formula & case & theory & atomic volume [Å^3/atom] & experiment \\
\hline
2H-WSe₂ & -0.5% uniaxial strain parallel to [112̄0] & MACE-MPA-0+D3(BJ) (machine-learned potential) & 20.5 & unstrained WSe2 (P63/mmc): volume = 20.15 Å³/atom (diffraction) \\
B2 CoSi & biaxially strained by -2.25% in the (001) plane & DFT-r2SCAN & 10.4 & - \\